{"compound": "FeMoPSb", "space_group": "P3m1, no. 156", "system": "lattice fixed to that of FeMoPAs", "method": "PBEsol", "N(EF) [states/eV per atom]": 0.562, "average Fermi velocity [10⁵ m/s]": 2.865}
{"compound": "Os2P2NCl", "space_group": "Pc, no. 7", "system": "-2.25% strain along [010], no Poisson relaxation", "method": "SevenNet-l3i5 (machine-learned potential)", "total energy per atom referenced to zero strain [meV per atom]": 5.990, "uniaxial normal stress (compression negative) [GPa]": -6.107}
{"compound": "LiNbO3-type MgTiO3", "space_group": "R3c", "method": "r2SCAN", "calculated Eg^dir [eV]": 4.059, "experiment": "MgTiO3 (geikielite, R-3): band gap 3.7 eV"}
{"compound": "CdO", "system": "2D sheet, biaxial strain ε∥ = +2.4%", "method": "LDA", "highest zone-center phonon frequency of the computed cell [cm-1]": 429.6}
{"compound": "antifluorite Mg2Pb", "method": "vdW-DF-cx", "lowest optical phonon frequency at Γ (imaginary shown as negative) [cm-1]": 182.7}
{"compound": "TiSnS4", "space_group": "P-3m1, no. 164", "system": "+1.6% biaxial strain parallel to (0001), zero out-of-plane strain", "method": "LDA", "lowest optical phonon frequency at Γ (imaginary shown as negative) [cm-1]": 32.22}
{"compound": "MgV2O4", "space_group": "I41/amd, no. 141", "system": "(001) in-plane biaxial strain of +1%", "method": "r2SCAN", "remark": "doubtful: differences from other cells or methods may come from unequal k-meshes, smearings or other settings", "maximum site-projected spin moment [Bohr magnetons]": 1.435, "experiment": "unstrained MgV2O4 (I41/amd): ordered moment 0.7 μB (for V, neutron diffraction)"}
{"compound": "AgNiCu2Al4", "space_group": "Pmmm, no. 47", "method": "PBE", "mean atomic volume [A^3/atom]": 14}
{"compound": "HfSiC2", "space_group": "R3m, no. 160", "method": "PET-OMat-S (machine-learned potential)", "mean atomic volume [A^3/atom]": 13}
{"compound": "GaAlP2", "space_group": "P3m1", "method": "PET-MAD-S 1.6 (machine-learned potential)", "lowest optical phonon frequency at Γ (imaginary shown as negative) [cm-1]": 96.75}
{"compound": "SrZnOTe", "space_group": "Cmcm", "method": "PBEsol", "electron band mass [m0]": 0.29}
{"compound": "Zr4S5Se3", "system": "sheet, +1.6% biaxial strain in its plane", "method": "RPBE", "remark": "doubtful", "electron band mass [m0]": 0.47}
{"compound": "CaF2-type CoSi2", "system": "(001) in-plane biaxial strain of +1.5%", "method": "PBEsol", "remark": "without LO-TO splitting", "maximum zone-center phonon frequency (no LO-TO splitting) [cm-1]": 358}
{"compound": "Sb2Ti2O7", "space_group": "Fd-3m, no. 227", "system": "lattice fixed to that of Sb2Sn2O7", "method": "RPBE", "electron band mass [m0]": 0.74}
{"compound": "Nb2Mo4IrPt", "space_group": "Pm", "system": "-1.6% uniaxial strain along [010]", "method": "PBEsol", "DOS within ~0.2 eV of EF [states/eV per atom]": 1.094}
{"compound": "InGa2As2P", "space_group": "P3m1", "method": "PBE", "mass density [g/cm³]": 4.885, "average nearest-neighbor distance ⟨dNN⟩ [angstrom]": 2.466, "unit cell dimension a [angstrom]": 4.116, "cell length c [angstrom]": 10.08, "average nearest-neighbor distance at the 4-coordinate P site [angstrom]": 2.505}
{"compound": "Al3Te4", "space_group": "Fd-3m, no. 227", "method": "PBE+D3(BJ)", "DOS within ~0.4 eV of EF [states/eV per atom]": 0.268}
{"compound": "Sb2O", "space_group": "Cmce", "system": "at 6 GPa", "method": "PBEsol", "calculated energy band gap [eV]": 0.0}
{"compound": "VW2NbS8", "space_group": "Pmm2, no. 25", "method": "LDA", "remark": "doubtful: it includes the strain energy of another functional's geometry", "ΔHf [eV atom⁻¹]": -1.1}
{"compound": "ordered AlAs0.25Sb0.75", "space_group": "I-42m, no. 121", "method": "PBEsol", "electron band mass [m0]": 0.18}
{"compound": "ordered In0.5Ga0.5Te", "space_group": "I222, no. 23", "method": "vdW-DF", "ΔHf [eV atom⁻¹]": -0.4}
{"compound": "InGaP2", "space_group": "P-4m2", "system": "on the lattice of InAlP2", "method": "LDA", "calculated energy band gap [eV]": 0.9, "experiment": "unstrained InGaP2 (phase not stated): band gap 1.8 eV"}
{"compound": "Sc2Sb4Te9", "system": "2D sheet", "method": "RPBE", "CBM depth below vacuum [eV]": 3.9}
{"compound": "MnFePtNi9", "space_group": "P3m1, no. 156", "system": "-2.4% biaxial strain parallel to (0001), zero out-of-plane strain", "method": "PBEsol", "DOS within ~0.4 eV of EF [states/eV per atom]": 1.107, "spin polarization near the Fermi level [%]": -30.96, "maximum site-projected spin moment [Bohr magnetons]": 3.160, "total energy per atom referenced to zero strain [meV per atom]": 23.59, "mean biaxial stress (tension positive) [GPa]": -15.05}